DFT results

Q: What does DFT-PBEsol give for Cd3SSeTe in Imm2, #44 (fixed Hg3SSeTe cell)?
A: The hole eff. mass (directional harmonic avg.) is 0.136 m0.

Task: estimate the DFT-PBE result for Cd4HfSnO8 in P2/m (-0.5% biaxial strain in the (010) plane) (remark: doubtful).
Answer: hole eff. mass (directional harmonic avg.) 1.581 m0

Task: estimate the WC result for ordered In0.25Ga0.25Al0.5As0.25P0.5Sb0.25 in Pm, #6 (remark: doubtful: the gap is so narrow that the bands may be inverted).
Answer: hole eff. mass (directional harmonic avg.) 0.152 m0

Task: estimate the DFT (LDA) result for a nanosheet of PbSe (-2% equibiaxial in-plane strain).
Answer: hole eff. mass (directional harmonic avg.) 0.080 m0, strain energy Es 11.13 meV/atom and average in-plane stress σ2D (+ tensile, − compressive) -2.083 N/m

Task: estimate the DFT-r2SCAN result for ordered Sn0.5Ge0.5S1.5Se0.5 in P1, #1 (under biaxial strain of +1.5% in the (001) plane) (remark: doubtful).
Answer: hole eff. mass (directional harmonic avg.) 0.664 m0

Task: estimate the GFN1-xTB (tight binding) result for TiSi6C7 in R3m (+0.75% biaxial strain in the (0001) plane).
Answer: hole eff. mass (directional harmonic avg.) 1.414 m0

Task: estimate the AM05 result for Re2CuNaO8 in I-4, #82 (remark: doubtful).
Answer: hole eff. mass (directional harmonic avg.) 5.491 m0

Q: What does vdW-DF-C09 give for Al2GaB3N6 in Cm, #8 (remark: doubtful)?
A: The hole eff. mass (directional harmonic avg.) is 0.789 m0.

Task: estimate the TPSS result for M'-YTaO4 in P2/c (-1% biaxial strain in the (100) plane).
Answer: hole eff. mass (directional harmonic avg.) 1.808 m0

Q: What does r2SCAN+rVV10 give for AlIn2ScO6 in P-6m2, #187 (remark: doubtful)?
A: The hole eff. mass (directional harmonic avg.) is 2.501 m0.

Q: What does DFT (LDA) give for ordered CsSnCl1.5Br1.5 in P4mm, #99 (+1.6% equibiaxial strain in (110), other strain components zero)?
A: The hole eff. mass (directional harmonic avg.) is 0.191 m0.

Task: estimate the DFT-r2SCAN result for ordered GaP0.375As0.625 in P2, #3 (uniaxial strain ε = -2.25% along [100]).
Answer: hole eff. mass (directional harmonic avg.) 0.173 m0, strain energy Es 4.841 meV/atom and uniaxial stress (tension positive) -3.135 GPa

Q: What does TPSS give for Ti3La4O12 in R-3, #148 (remark: doubtful)?
A: The hole eff. mass (directional harmonic avg.) is 1.318 m0.

Q: What does DFT-PBE give for AgNaCl2 in P3m1, #156 (remark: doubtful)?
A: The hole eff. mass (directional harmonic avg.) is 1.550 m0.

Q: What does DFT (LDA) give for cubic PbCsBr3 in Pm-3m, #221 (at 0.5 gigapascals)?
A: The hole eff. mass (directional harmonic avg.) is 0.154 m0.
In experiments on PbCsBr3 (Pnma) at ambient pressure, the hole mass is 0.24 m_e (single crystal, angle-resolved photoelectron spectroscopy).

Task: estimate the DFT-PBE result for Sn2CdS3 in P-3m1 (remark: doubtful: the gap is so narrow that the bands may be inverted).
Answer: hole eff. mass (directional harmonic avg.) 0.357 m0

Q: What does DFT-PBEsol give for SnTiPb2O6 in Pmm2, #25 (+1.5% equibiaxial strain in (001), other strain components zero)?
A: The hole eff. mass (directional harmonic avg.) is 0.620 m0, the strain energy Es is 5.501 meV/atom and the mean in-plane stress σ∥ (positive = tensile) is 4.731 GPa.

Q: What does DFT-r2SCAN give for ScNbO4 in P21 (remark: doubtful)?
A: The hole eff. mass (directional harmonic avg.) is 1.821 m0.

Q: What does DFT-PBEsol give for YCl3 in P6_3/m, #176 (uniaxial strain ε = -0.8% along [0001]) (remark: doubtful)?
A: The hole eff. mass (directional harmonic avg.) is 1.141 m0.

Q: What does DFT-PBE give for ordered Mg0.25Hg0.25Zn0.5Te in P-4m2, #115 (uniaxial [100] strain of -2.25%, laterally clamped)?
A: The hole eff. mass (directional harmonic avg.) is 0.175 m0, the strain energy Es is 3.426 meV/atom and the uniaxial stress (tension positive) is -1.528 GPa.

Q: What does DFT-PBE give for NbInC2 in P6_3mc, #186?
A: The hole eff. mass (directional harmonic avg.) is 0.632 m0.

Task: estimate the DFT-PBE result for anti-Ruddlesden-Popper Sr4P2O (under biaxial strain of +1.5% in the (001) plane).
Answer: hole eff. mass (directional harmonic avg.) 0.567 m0, strain energy Es 3.961 meV/atom and mean in-plane stress σ∥ (positive = tensile) 1.584 GPa

Task: estimate the DFT-PBEsol result for ScBi2FeO6 in R3 (+2% biaxial strain in the (0001) plane).
Answer: hole eff. mass (directional harmonic avg.) 3.223 m0, largest on-site spin moment 3.937 μ_B, strain energy Es 8.633 meV/atom and mean in-plane stress σ∥ (positive = tensile) 5.507 GPa

Q: What does PW91 give for ordered Zr0.25Ti0.75O2 in C222, #21 (+2.4% equibiaxial strain in (010), other strain components zero) (remark: doubtful)?
A: The hole eff. mass (directional harmonic avg.) is 2.617 m0.